{"formula": "AuAg2", "sg": "Immm", "case": "(100) facet, thickness t = 5.7 Å", "xc": "MS0", "theoretical E_g [eV]": 0.00}
{"formula": "Na2ZnPH", "sg": "P21/m", "case": "(100) facet, thickness t = 17.9 Å", "xc": "TASK", "VBM depth below vacuum [eV]": 1.81}
{"formula": "CoRu2PtNi3", "sg": "Imm2", "xc": "DFT-r2SCAN", "near-Fermi-level density of states (DOS, window half-width ≈ 0.4 eV) [states/eV per atom]": 1.195, "degree of spin polarisation around E_F [%]": -15.72, "maximum site-projected spin moment [μ_B]": 1.999, "ΔH_mix relative to CoPt3Ni3 (Imm2) and CoRu3Ni3 (Imm2) [meV/atom]": 42.34}
{"formula": "InGaAsSb", "sg": "P3m1", "case": "(11-20) surface, 6.5 Å film", "xc": "optB88-vdW", "remark": "doubtful: it includes the strain energy of another functional's geometry", "specific surface energy [J m-2]": 0.53}
{"formula": "Ir5RhAl6", "sg": "Cmmm", "case": "(010) surface, 12.7 Å film", "xc": "BLYP", "remark": "doubtful: it includes the strain energy of another functional's geometry", "specific surface energy [J m-2]": 1.13}
{"formula": "Li3AlGa2O6", "sg": "C2/m", "xc": "AM05", "theoretical widest band gap in the vicinity of the Fermi level [eV]": 4.551, "theoretical occupied-unoccupied gap [eV]": 4.551}
{"formula": "RhNiCuGa", "sg": "F-43m", "xc": "DFT-PBEsol", "near-Fermi-level density of states (DOS, window half-width ≈ 0.2 eV) [states/eV per atom]": 0.355, "average band velocity magnitude at E_F [10⁵ m/s]": 4.957, "G_H [GPa]": 68.58, "VRH Young's modulus [GPa]": 185.1, "elastic stiffness coefficient c11 [GPa]": 248.7, "elastic stiffness coefficient c12 [GPa]": 183.7}
{"formula": "Cd3Zn4O7", "sg": "Cm", "case": "copper substitutional on zinc (site 3 of 4), substitution level 1/12", "xc": "DFT-HSE06", "theoretical widest band gap in the vicinity of the Fermi level [eV]": 1.334, "theoretical occupied-unoccupied gap [eV]": 1.334, "net magnetic moment of the simulation cell (spin only) [μ_B]": 1, "maximum site-projected spin moment [μ_B]": 0.756}
{"formula": "TaSn3S4Se4", "sg": "Pm", "case": "free-standing 2D crystal, 3-layer", "xc": "HSE06+D3(BJ)", "remark": "doubtful", "work function φ [eV]": 5.46}
{"formula": "CaIrO3", "sg": "Cmcm", "xc": "DFT-r2SCAN", "unit-cell parameter a [angstrom]": 3.175, "unit-cell edge length b [angstrom]": 9.759, "c-axis length [angstrom]": 7.268, "measured": "a = 3.136, b = 9.882, c = 7.299 Å (205 K, diffraction, on the paper's own axes)"}
{"formula": "FeB", "sg": "Cmcm", "case": "(100) facet, thickness t = 4.2 Å", "xc": "PET-OMat-S (machine-learned potential)", "specific surface energy [J m-2]": 3.16}
{"formula": "Zn2GeSiN4", "sg": "I-42m", "xc": "DFT-r2SCAN", "theoretical widest band gap in the vicinity of the Fermi level [eV]": 2.222, "theoretical occupied-unoccupied gap [eV]": 2.222}
{"formula": "Zr4TaN4", "sg": "I4/m", "case": "(001) surface, 9.2 Å film", "xc": "rev-vdW-DF2", "work function φ [eV]": 3.26}
{"formula": "ordered GaP0.2As0.8", "sg": "Imm2", "case": "(100) facet, thickness t = 4.0 Å", "xc": "DFT-r2SCAN", "CBM depth below vacuum [eV]": 3.57}
{"formula": "CdHgSeTe", "sg": "Pmc21", "xc": "DFT (LDA)", "remark": "doubtful: it includes the strain energy of another functional's geometry", "E_f [eV atom⁻¹]": -0.28}
{"formula": "pyrite-type PdN2", "case": "cadmium substitutional on palladium, 25% Cd doping", "xc": "PBEsol+DMFT", "largest lasting magnetic moment of any d shell in the paramagnetic regime [μ_B]": 0.014, "max. instantaneous d moment [μ_B]": 0.904}
{"formula": "Ti7As2S2", "sg": "Imm2", "case": "selenium substitutional on sulfur, substitution level 1/6", "xc": "rMS-RPBEl", "remark": "doubtful: it includes the strain energy of another functional's geometry", "substitutional energy [eV]": 0.68}
{"formula": "Mn3Ge", "sg": "Pm-3m", "case": "Pt substituting for Ge, 1 in 8", "xc": "DFT-PBEsol", "substitutional energy [eV]": 0.06}
{"formula": "KTaO3", "sg": "R-3", "case": "(11-20) facet, thickness t = 10.9 Å", "xc": "r2SCAN+rVV10", "CBM depth below vacuum [eV]": 1.95}
{"formula": "CaY4Rh5", "sg": "P4/mmm", "case": "(101) facet, thickness t = 10.0 Å", "xc": "DFT (LDA)", "near-Fermi-level density of states (DOS, window half-width ≈ 0.2 eV) [states/eV per atom]": 0.590}
{"formula": "Au5Zn2", "sg": "C2/c", "case": "(001) facet, thickness t = 11.0 Å", "xc": "r2SCAN+SOC", "remark": "doubtful: it includes the strain energy of another functional's geometry", "specific surface energy [J m-2]": 0.93}
{"formula": "Pt2Ag7", "sg": "P-62m", "xc": "DFT (LDA)", "remark": "doubtful: it includes the strain energy of another functional's geometry", "E_f [eV atom⁻¹]": 0.08}
{"formula": "ZrIr2Si", "sg": "Cmcm", "case": "(001) facet, thickness t = 10.3 Å", "xc": "DFT-PBEsol", "specific surface energy [J m-2]": 3.17}
{"formula": "RbO4Br", "sg": "Pnma", "case": "(100) facet, thickness t = 9.4 Å", "xc": "N12-SX", "CBM depth below vacuum [eV]": 2.66}
{"formula": "ScRh2Pt", "sg": "P4/mmm", "xc": "r2SCAN+SOC", "near-Fermi-level density of states (DOS, window half-width ≈ 0.4 eV) [states/eV per atom]": 0.808}
{"formula": "MgTe", "sg": "R-3m", "case": "free-standing 2D crystal, 2-layer", "xc": "HSEsol", "theoretical E_g [eV]": 3.28, "measured": "bulk MgTe (phase not stated): band gap 3.5 eV (approximate value)"}
{"formula": "Ti3Ir2NiInAl2", "sg": "Amm2", "case": "neutral titanium vacancy defect (site 2 of 2), 27-atom cell, μ_i = μ_i(pure element)", "xc": "DFT-HSE06", "remark": "doubtful: it includes the strain energy of another functional's geometry", "E_f [eV]": 3.79}
{"formula": "Mg5Bi", "sg": "R32", "case": "(10-10) facet, thickness t = 9.6 Å", "xc": "DFT-r2SCAN", "work function φ [eV]": 3.53}
{"formula": "Ti4AlN3", "sg": "P63/mmc", "xc": "DFT-HSE06", "E_f [eV atom⁻¹]": -1.58}
{"formula": "ScCr2AlO6", "sg": "R3", "case": "neutral interstitial scandium, 40-atom cell, μ_i = μ_i(pure element)", "xc": "DFT-r2SCAN", "E_f [eV]": 2.68}
{"formula": "CoAgCu5", "sg": "R3m", "xc": "EAM (force field)", "elastic stiffness coefficient c44 [GPa]": 24.95, "VRH Poisson's ratio": 0.386, "isotropic aggregate V_P [km/s]": 4.234, "S-wave velocity of the polycrystalline material [km/s]": 1.825, "Debye temperature derived from elastic moduli [K]": 262.8}
{"formula": "V15Ru", "sg": "Pm-3m", "case": "neutral interstitial boron atom, 32-site supercell, μ_Ru at the Ru-rich limit", "xc": "DFT-HSE06", "remark": "doubtful: it includes the strain energy of another functional's geometry", "E_f [eV]": -0.22}